r2SCAN meta-GGA run on monoclinic Zr₃N₄ (P2₁/m) finished: mean atomic volume = 14.1 Å^3/atom [experiment: Zr3N4 (I-43d): volume 10.94 Å³/atom (diffraction)]
VASP (PBEsol) run on MoTe2, doped with 10^18.5 cm⁻³ Nb, grown at 800 °C with anion share 1 and 10^−1.5 bar of hydrogen, annealed at 475 °C finished: log10 of the p-type carrier density in 1/cm³ = 18.37, acceptor level above the valence band maximum = 0.0592 eV, log₁₀ solid solubility (cm⁻³) = 20.73, supersaturation expressed as a chemical potential difference = -0.684 eV